DFT results

Zr2N2O, slab model of the (001) surface, thickness t ≈ 8 Å (ordered-cell indices), S substitution at the outermost O sites; AM05; workfunction: 4.50 eV
ordered ZnSe0.5S0.5 (space group P2); DFT-PBEsol; average volume per atom: 18.7 Å³ per atom
Cu2HfP2 (space group P-3m1); PET-OMAD-S (machine-learned potential); formation energy per atom: -0.67 eV per atom
ZrO2, (100) film, about 9 Å thick; DFT-PBE; calculated bandgap energy: 2.90 eV
MoCoSi, (110) film, about 8 Å thick (on the ordered crystal's own axes), with Ti for the outermost Co; DFT-PBE; N(E) within ~0.2 eV of E_F: 0.793 states/eV per atom; spin polarisation of the electronic states near the Fermi level: -2.04 %; largest on-site spin moment: 0.260 μB
zinc-blende GaP (space group F-43m), Si substituting for P, 1 in 16; DFT-PBE; a-axis length: 5.510 angstrom; average distance from the dopant site to its 4 nearest neighbors: 2.387 angstrom; volume change per atom: 0.491 %
BiSbSTe2 (010) surface (space group Cm), 8.4-Å-thick slab; HSE06+D3(BJ); CBM depth below vacuum: 4.00 eV
VNbMo2O10 (space group P4mm); MS2; largest on-site spin moment: 0.827 μB
trigonal tellurium, neutral interstitial O, supercell of 27 atoms; PBE+D3(BJ); maximum host-atom displacement: 0.415 angstrom
Al2Pd3 (space group I4/mmm), neutral interstitial O, supercell of 25 atoms; DFT-PBE; N(E) within ~0.4 eV of E_F: 0.333 states/eV per atom
CsCl-type CsI (space group Pm-3m), (110) surface, 6.4 Å film; PBE+D3(BJ); CBM depth below vacuum: 1.47 eV [measured: CsI (Pm-3m): electron affinity 0.1 eV]
Ge5Si9 (space group C2), neutral Ge vacancy (site 1 of 3), 28-atom cell; DFT-PBE; mean outward displacement of first-shell atoms from the defect site: -0.382 angstrom; maximum host-atom displacement: 0.612 angstrom
CoAg (space group P-6m2); DFT (LDA); B_0: 177 GPa
Hf2Sn2S3Se5 (space group Pm); PBE+D3(BJ); calculated energy gap between occupied and unoccupied states: 0.000 eV
boron nitride (space group Fmm2), two-dimensional crystal, 2 ML; rev-vdW-DF2; average nearest-neighbor distance ⟨d_NN⟩: 1.449 angstrom; z_max − z_min of the atomic positions: 3.325 angstrom; mean spacing of neighbouring layers: 3.324 angstrom
MgAl (space group Pmma); DFT (LDA) (remark: doubtful: it includes the strain energy of another functional's geometry); mixing enthalpy (reference states: Mg and Al, both in space group P63/mmc): -6.810 meV per atom
2H-molybdenum(IV) telluride, two-dimensional crystal, 2 ML; DFT (LDA); calculated lowest direct bandgap: 1.173 eV [measured: MoTe2 (P63/mmc): smallest direct gap 1.06 eV (roughly, as the A exciton's energy, at an unstated temperature, by spectroscopic ellipsometry, on exfoliated multilayer flakes)]
potassium tetrafluorogallate (space group I-4m2); DFT (LDA); hole eff. mass (directional harmonic avg.): 3.719 m0
Ge2SeTe (space group Cm), (010) surface, 6.1 Å film; DFT-PBEsol; CBM depth below vacuum: 4.32 eV
CrGeTe2 (001) surface (space group Pnnm), 4.0-Å-thick slab; DFT (LDA); workfunction: 4.42 eV
AuCu3Sn4 (space group C2/m), Li substituting for Au, 1 in 4; DFT-PBE; a-axis length: 12.74 angstrom; unit cell dimension b: 4.251 angstrom; cell length c: 7.341 angstrom; average distance from the dopant site to its 8 nearest neighbors: 2.748 angstrom; volume change per atom: -0.769 %
ordered Ga2Te2.5S0.5 (space group P1); DFT-PBE; average volume per atom: 31.7 Å³ per atom
Mg3SSeTe (space group Imm2), Cl substituting for S, 1 in 5; DFT-r2SCAN; calculated largest spacing between adjacent energy levels near the Fermi level: 2.339 eV; calculated energy gap between occupied and unoccupied states: 0.000 eV
ordered Zr0.5Ti0.5Si, slab model of the (100) surface, thickness t ≈ 8 Å (ordered-cell indices), Ta substitution at the outermost Ti sites; WC; workfunction: 3.92 eV